Calculated properties

Q: What does PBEsol give for Ge9Si5 (R3m)?
A: The enthalpy of formation is 0.02 eV per atom.

Task: estimate the LDA result for titanium disulfide (P-3m1) (remark: doubtful).
Answer: D(E) averaged from about 0.2 eV below to about 0.2 eV above E_F 0.215 states/eV per atom

When unstrained Ba2YNbO6 (Fm-3m) is measured, the band gap is 3.8 eV (powder, diffuse reflectance).
Task: estimate the LDA result for double perovskite BYNO (ε_biax = -0.75% in the (001) plane).
Answer: calculated minimum direct band gap 2.788 eV

Task: estimate the PBEsol result for Mo2Si6W (C222) (ε_biax = -1% in the (010) plane).
Answer: cell length a 4.534 Å, length of lattice vector b 7.966 Å, unit cell dimension c 6.515 Å, ρ 7.681 g/cm3, mean nearest-neighbour distance 2.534 Å and distance from silicon to the closest atom in its first coordination shell 2.527 Å

Experiment gives CrSb2 (orthorhombic marcasite, Pnnm) an ordered moment of 1.9 μB (for Cr, neutron diffraction).
Task: estimate the revTPSS result for CuAl2-type chromium diantimonide (ferromagnetic).
Answer: D(E) averaged from about 0.4 eV below to about 0.4 eV above E_F 0.662 states/eV per atom, spin polarization near the Fermi level 20.90 % and maximum spin magnetic moment on a single atom 2.348 μ_B

Q: What does PBE+U give for NaAg3Cr2O6 (Pc)?
A: The enthalpy of formation is -1.30 eV per atom.

Q: What does PBEsol give for Ta3NbNi8 (P3m1)?
A: The D(E) averaged from about 0.4 eV below to about 0.4 eV above E_F is 1.261 states/eV per atom.

Task: estimate the PBEsol result for MgSe3Zn2 (P3m1).
Answer: enthalpy of formation -0.83 eV per atom

Task: estimate the PBEsol+U result for Cd4Mn2S3Se3 (P3m1) (keeping the Cd4Zn2S3Se3 lattice).
Answer: harmonic average of the effective mass of holes over crystal directions 0.328 mₑ and maximum spin magnetic moment on a single atom 4.559 μ_B

Q: What does PBE give for N3NbTaTi (Imm2)?
A: The enthalpy of formation is -1.21 eV per atom.

Q: What does MACE-MPA-0 (machine-learned potential) give for GeO6Sr2Ti (Fm-3m) (remark: without LO-TO splitting)?
A: The highest optical phonon frequency at Γ is 765 cm-1.

Q: What does rSCAN give for CdS2Sn4Te3 (I4mm) (keeping the PbSn4S2Te3 lattice)?
A: The calculated band gap is 0.00 eV.